Simulation summary

HSE06 gives L10 NiFe (+0.5% isotropic strain within the (110) plane) (remark: doubtful: it relaxed to a cell whose proportions differ from the given one's by over 8%) a net magnetic moment of 2.1 μB/atom. When unstrained Fe0.5Ni0.5 (alloy, Fm-3m) is measured, the saturation moment per atom is 1.56 μB (single crystal, 300 K, disordered, volume magnetization).

PBEsol predicts that ordered CsK₀.₅Rb₀.₅S (P-4m2) (remark: without LO-TO splitting) has a highest zone-center phonon frequency of 178 cm-1.

LDA gives Ba₂CdSe₂F₂ (P-4m2) (remark: without LO-TO splitting) a highest zone-center phonon frequency of 300 cm-1.

r2SCAN gives ordered Mg₀.₂₅Cd₀.₇₅Te₀.₇₅Se₀.₂₅ (R3m) a hole mass (harmonic mean over directions) of 0.287 m_e.

PBEsol predicts that monoclinic Gd₂O₃ (C2/m) has a volume of 14 Å³/atom. In the lab, Gd2O3 (Ia-3) shows a volume of 15.70 Å³/atom (diffraction).

HSE06 predicts that Ti2NbGe2Si4 (C222) has a calculated band gap of 0.0 eV.

r2SCAN+SOC gives Mg₃Cd₂HgTe₆ (P3m1) a formation energy of -0.7 eV/atom.

r2SCAN+D4 predicts that GaSe (Pnnm) (remark: without LO-TO splitting) has a highest zone-center phonon frequency of 303 cm-1. Experimentally, GaSe (P-6m2) has a highest zone-centre phonon of 306 cm⁻¹ (Raman).

HSE06 predicts that FeZnAl (Fmm2) has a density of states within about 0.4 eV of the Fermi level of 0.262 states/eV per atom, a spin polarisation near the Fermi level of -20.89 % and a largest spin moment on one atom of 2.270 μB.

r2SCAN+SOC predicts that Hf₄VRu (P4/mmm) (remark: not the ground state) has a density of states within about 0.2 eV of the Fermi level of 0.849 states/eV per atom, a largest spin moment on one atom of 2.149 μB and a largest orbital moment on one atom, in size of 0.077 μB.

rev-vdW-DF2 gives ordered Hf₀.₅Ti₀.₅S₂ (P-3m1) (+3.6% isotropic strain within the (0001) plane) a volume of 22 Å³/atom.

PBEsol gives Li2LaInO4 (I-42m) a mean electron effective mass of 0.52 m_e.

r2SCAN predicts that ZrO2 (P42/nmc) (at 5 GPa) has a lattice constant a of 3.580 Å, a lattice constant c of 5.161 Å, a density of 6.187 g/cm³, a mean distance to the nearest neighbour of 2.076 Å, a shortest distance from O to its first shell of neighbours of 2.076 Å and a longest distance from O to its first shell of neighbours of 2.076 Å. Measurements on ZrO2 (tetragonal, P42/nmc) at ambient pressure find a = 5.11 Å (face-centred fluorite-type cell) and a density of 6.1 g/cm³.

SevenNet-0 (machine-learned potential) gives CsNaMoCl6 (P312) (remark: doubtful: it relaxed to a cell whose proportions differ from the given one's by over 8%; without LO-TO splitting) a highest zone-center phonon frequency of 279 cm-1.

r2SCAN predicts that SiO2 (P21/c) (-0.75% biaxial strain in the (100) plane) has an energy relative to the unstrained cell of -0.625 meV/atom and a mean in-plane stress, positive in tension of -0.326 GPa.

r2SCAN predicts that Ti₂MoVN₄ (P3m1) has a volume of 10 Å³/atom.

r2SCAN predicts that Mg₆HfO₈ (Fm-3m) has a volume of 10 Å³/atom.

MACE-MPA-0 (machine-learned potential) predicts that Ta₄CoSi (I422) (remark: without LO-TO splitting) has a highest zone-center phonon frequency of 375 cm-1.

r2SCAN+D3(BJ) predicts that SrAg₂GaAl (Imm2) (lattice parameters set to SrAg₂GaSn values) has a density of states within about 0.2 eV of the Fermi level of 0.435 states/eV per atom.

r2SCAN predicts that ordered W₀.₅Mo₀.₅Ge₀.₇₅Si₁.₂₅ (P4mm) has a density of states within about 0.4 eV of the Fermi level of 0.132 states/eV per atom.

r2SCAN gives Ti6MoWCo4 (I4/mmm) a volume of 14 Å³/atom.

PBEsol gives Cd2AlAsN4 (Pmn21) (remark: doubtful) a hole mass (harmonic mean over directions) of 1.165 m_e.

r2SCAN+D3(BJ) gives ordered Ga₀.₅Al₀.₅Se₀.₅S₀.₅ (P3m1) a calculated band gap of 1.7 eV.

HSE06 gives YNi₃Au₂ (P6/mmm) (remark: without LO-TO splitting) a highest zone-center phonon frequency of 256 cm-1.

SevenNet-l3i5 (machine-learned potential) gives Sn₇C (Pmm2) a volume of 30 Å³/atom.

r2SCAN gives Cs2AuBr (Fm-3m) a formation energy of -1.2 eV/atom.

CAM-B3LYP gives AuRhS2 (R-3m) a volume of 19 Å³/atom.

r2SCAN gives YAl₂Ge₂ (P-3m1) a volume of 21 Å³/atom. In the lab, it shows a volume of 20.52 Å³/atom (diffraction).

PET-OMAD-S (machine-learned potential) gives SnPb₃Te₄ (Pm-3m) a volume of 33 Å³/atom.

r2SCAN+D3(BJ) predicts that Ta₂CdCl₆ (C2/m) (lattice parameters set to V₂CdCl₆ values) has a lowest optical phonon at the zone centre (negative if imaginary) of 45.98 cm⁻¹.

HSE06 predicts that AuPd₄In (P3m1) has a volume of 16 Å³/atom.

PBEsol predicts that Nb₂O₅ (C2/m) has a Poisson's ratio (Hill average) of 0.334, a longitudinal speed of sound in a polycrystal of 5.082 km/s, a transverse speed of sound in a polycrystal of 2.539 km/s and an elastic Debye temperature of 326.4 K. Experiment gives Nb2O5 (P2/m) a Poisson's ratio of 0.32 (polycrystal, 295 K, sonic resonance).